compound  space group  case  functional  remark  result  measured
Al6GaP4As3  R3m  neutral missing Al atom (site 3 of 6), cell size N_atoms = 42  hybrid DFT (HSE06)  -  theoretical widest gap near the Fermi level 0.892 eV; theoretical gap between filled and empty levels 0.371 eV; net spin moment of the cell 3 μB; largest spin moment on one atom 0.405 μB  -
CrNaSe2  P-3m1  Mn-on-Cr substitution, 1/9 substitution  DFT (PBEsol)  -  theoretical widest gap near the Fermi level 0.385 eV; theoretical gap between filled and empty levels 0.000 eV  -
SeS  P1  -  GW (G0W0@r²SCAN)  -  theoretical widest gap near the Fermi level 1.973 eV; theoretical gap between filled and empty levels 1.973 eV  -
Zn4B6O13  I-43m  -  HSE12  -  theoretical widest gap near the Fermi level 6.025 eV; theoretical gap between filled and empty levels 6.025 eV  band gap = 5.8 eV
Sc2Y2La2O9  Cm  neutral missing O atom (site 6 of 9), cell size N_atoms = 30  hybrid DFT (HSE06)  -  theoretical widest gap near the Fermi level 3.230 eV; theoretical gap between filled and empty levels 1.837 eV  -
Zn5Cd2Te7  R3m  neutral missing Te atom (site 4 of 7), cell size N_atoms = 42  hybrid DFT (HSE06)  -  theoretical widest gap near the Fermi level 1.808 eV; theoretical gap between filled and empty levels 1.808 eV  -
As2S5  Fdd2  Se-on-S substitution (next to 2 As), 1/30 substitution  hybrid DFT (HSE06)  -  theoretical widest gap near the Fermi level 3.057 eV; theoretical gap between filled and empty levels 3.057 eV  undoped As2S5 (amorphous): optical gap = 2.2 eV (optical absorption edge)
B5As3Sb2  C2  Sn-on-Sb substitution, 1/6 substitution  hybrid DFT (HSE06)  -  theoretical widest gap near the Fermi level 1.419 eV; theoretical gap between filled and empty levels 0.000 eV  -
InBiO3  R3c  -  DD-r²SCANH  -  theoretical widest gap near the Fermi level 4.826 eV; theoretical gap between filled and empty levels 4.826 eV  -
Al2BeSiN4  I-42m  -  hybrid DFT (HSE06)  -  theoretical widest gap near the Fermi level 4.710 eV; theoretical gap between filled and empty levels 4.710 eV  -
ZnCu2GeS2Se2  Fmm2  -  DD-RSH-CAM  -  theoretical widest gap near the Fermi level 1.417 eV; theoretical gap between filled and empty levels 1.417 eV  ZnCu2GeS2Se2 (alloy, I-4): band gap = 1.69 eV (film, external quantum efficiency edge)
ZrKCs2OF5  I4mm  neutral H at an interstitial site, cell size N_atoms = 30  hybrid DFT (HSE06)  -  theoretical widest gap near the Fermi level 4.816 eV; theoretical gap between filled and empty levels 1.667 eV; net spin moment of the cell 1 μB; largest spin moment on one atom 0.667 μB  -
ordered Mg0.4Cd0.6S  R3m  neutral missing S atom (site 4 of 5), cell size N_atoms = 30  hybrid DFT (HSE06)  -  theoretical widest gap near the Fermi level 2.307 eV; theoretical gap between filled and empty levels 2.307 eV  -
Ca5SrO6  C2/m  -  hybrid DFT (HSE06)  -  theoretical widest gap near the Fermi level 5.192 eV; theoretical gap between filled and empty levels 5.192 eV  -
InGa3Al4P8  R3m  neutral Ga-on-Al antisite (site 1 of 4), 48-atom cell  r²SCAN+rVV10  -  theoretical widest gap near the Fermi level 1.431 eV; theoretical gap between filled and empty levels 1.431 eV  -
Na2GeS3  P2_1/c  As-on-S substitution (5-fold site), 1/12 substitution  hybrid DFT (HSE06)  -  theoretical widest gap near the Fermi level 1.387 eV; theoretical gap between filled and empty levels 1.387 eV; net spin moment of the cell 1 μB; largest spin moment on one atom 0.399 μB  -
AlGaMgO4  C2/m  -  r²SCAN+D3(BJ)  -  theoretical widest gap near the Fermi level 4.604 eV; theoretical gap between filled and empty levels 4.604 eV  -
half-Heusler PtTiGe  F-43m  La-on-Ti substitution, 1/8 substitution  DFT-LDA  -  theoretical widest gap near the Fermi level 0.695 eV; theoretical gap between filled and empty levels 0.000 eV  -
ordered Sc0.5Ga0.5N  R-3m  neutral missing Sc atom, cell size N_atoms = 28  DD-PBE0  doubtful: the moment doesn't fit the electron count, so bands are partly filled on this k-mesh  theoretical widest gap near the Fermi level 1.884 eV; theoretical gap between filled and empty levels 0.000 eV; net spin moment of the cell 2.5 μB; largest spin moment on one atom 0.232 μB  -
MgCN2  R-3m  Se substituting for Mg, 6.25% Se  mTASK  -  theoretical widest gap near the Fermi level 2.936 eV; theoretical gap between filled and empty levels 2.936 eV  -
zinc-blende BN  -  -  LAK  -  theoretical widest gap near the Fermi level 5.495 eV; theoretical gap between filled and empty levels 5.495 eV  band gap = 6.1 eV (cubic)
Al2Ga4P3As3  P-4m2  Se-on-P substitution (next to 4 Ga), Se doping level: 16.7%  vdW-DF3-opt2  -  theoretical widest gap near the Fermi level 1.015 eV; theoretical gap between filled and empty levels 0.000 eV  -
K3OBr  P4/mbm  neutral missing K atom (10-fold site), cell size N_atoms = 30  CAM-B3LYP  -  theoretical widest gap near the Fermi level 2.190 eV; net spin moment of the cell 1 μB; largest spin moment on one atom 0.511 μB  -
Ag3PO4  P-1  Pb-on-Ag substitution (4-fold site), 1/12 substitution  hybrid DFT (HSE06)  -  theoretical widest gap near the Fermi level 0.982 eV; theoretical gap between filled and empty levels 0.000 eV  -
ordered PbS0.4Se0.6  C2/m  -  BLYP  -  theoretical widest gap near the Fermi level 0.468 eV; theoretical gap between filled and empty levels 0.468 eV  -
NiBa2Te4O10Cl2  P-1  neutral missing Cl atom, cell size N_atoms = 38  DSH  doubtful  theoretical widest gap near the Fermi level 3.865 eV  -
Sr2Bi2O5  P21/c  Cd substituting for Bi, 1 in 8  DFT (r2SCAN)  -  theoretical widest gap near the Fermi level 2.521 eV; theoretical gap between filled and empty levels 0.000 eV  -
NbY3O7  C222_1  neutral missing Y atom (7-fold site), cell size N_atoms = 44  WC  -  theoretical widest gap near the Fermi level 2.322 eV; theoretical gap between filled and empty levels 0.264 eV  -
MgC2  P4_2/mnm  Be-on-C substitution, 1/32 substitution  evGW0@r²SCAN  -  theoretical widest gap near the Fermi level 3.324 eV; theoretical gap between filled and empty levels 3.324 eV  -
ordered CaSn0.75Ge0.25N2  R-3m  neutral Ca self-interstitial, cell size N_atoms = 32  DD-RSH-CAM  -  theoretical widest gap near the Fermi level 1.556 eV; theoretical gap between filled and empty levels 1.556 eV  -
BiSO  I4/mmm  neutral missing Bi atom, cell size N_atoms = 30  DD-RSH-CAM  doubtful  theoretical widest gap near the Fermi level 1.043 eV; net spin moment of the cell 1 μB; largest spin moment on one atom 0.062 μB  -
β-Sr2SiO4  -  Mg-on-Si substitution, 1/4 substitution  DFT (r2SCAN)  -  theoretical widest gap near the Fermi level 3.811 eV; theoretical gap between filled and empty levels 0.735 eV  -